DFT results

Formula  Symmetry  System  experiment  Theory  Remark  Result
NbSi₄C₅  P3m1  -  -  DFT-PBE  -  density of states within about 0.2 eV of the Fermi energy 0.243 states/eV per atom
ordered Mg₀.₇₅Zn₀.₂₅O  R3̄m  at p = 3 GPa  -  DFT-PBE  -  calculated smallest direct gap 3.498 eV
ScInN2  P4/mmm  -1% uniaxial strain along [110]  -  LAK  doubtful  mh* (harmonic average over directions) 0.550 m₀
HfZr3Se8  Amm2  -  -  DFT-r2SCAN  -  formation energy from the elements -1.27 eV/atom
Hf₄PtS₂Se₈  P3m1  -  -  r2SCAN+D3(BJ)  -  calculated bandgap 0.58 eV
SrZn₂Sb₂  P3̄m1  -  a = 4.503, c = 7.721 Å (polycrystal)  DFT-PBEsol  -  volumetric mass density 5.814 g/cm^3; average nearest-neighbor distance ⟨dNN⟩ 2.807 angstrom; lattice parameter a 4.475 angstrom; unit cell dimension c 7.607 angstrom; average distance from the Sb site to its 4 nearest neighbors 2.706 angstrom
simple cubic Bi  Pm-3m  -  Bi (R-3m): volume = 35.38 Å³/atom (diffraction)  PET-OMat-S (machine-learned potential)  -  atomic volume 35.3 Å³ per atom
CoCu  C2/m  -  -  rev-vdW-DF2  doubtful: it includes the strain energy of another functional's geometry  formation energy from the elements 0.14 eV/atom
TaZrTi₂Si₄  Pmmm  -  -  DFT-PBEsol  -  density of states within about 0.2 eV of the Fermi energy 0.570 states/eV per atom
bismuth tellurochloride (BiTeCl)  P6₃mc  biaxially strained by -0.8% in the (0001) plane  -  PBE+D3(BJ)  doubtful  mean electronic dielectric constant ε∞ 9.483; direction-averaged n(0) 3.079
Cs₂MoNaF₆  Fm3̄m  biaxially strained by -2.4% in the (111) plane  -  DFT-PBE  -  magnetic moment 0.30 Bohr magnetons per atom
TaVO₅  Pmn2₁  fixed TaNbO₅ cell  -  DFT-PBEsol  -  calculated bandgap 1.60 eV
Y₃GaAl₄O₁₂  R3  -  -  SevenNet-l3i5 (machine-learned potential)  -  formation energy from the elements -3.02 eV/atom
TaSnSe₄  -  2D sheet  -  PW91  -  density of states within about 0.2 eV of the Fermi energy 0.269 states/eV per atom
Ga₄TeSeS₂  P3m1  -  -  PBE+D3(BJ)  -  electron band mass 0.13 m₀
CuGaW₂O₈  C2/c  -  -  PBE0  -  calculated bandgap 2.46 eV